Crystal; Space group; Method; Volume [A^3/atom]; lab value
PbSeO4; I41/amd; r2SCAN+rVV10; 16; PbSeO4 (Pnma): volume 14.37 Å³/atom (diffraction)
KTmZrSe4; Pnma; r2SCAN+rVV10; 26; -
orthorhombic antiperovskite Ca3GeO; Pnma; DFT-HSE06; 21; volume 21.12 Å³/atom (diffraction)
MgAl2GeAs4; I-42m; DFT-r2SCAN; 24; -
LuZrGa4; I-4m2; DFT-r2SCAN; 18; -
CuCr2Se4; Fd-3m; DFT-r2SCAN; 20; volume 19.72 Å³/atom (293 K, diffraction)
TiTaC2; R-3m; DFT-r2SCAN; 11; -
In2TeSe2; R-3m; r2SCAN+rVV10; 27; -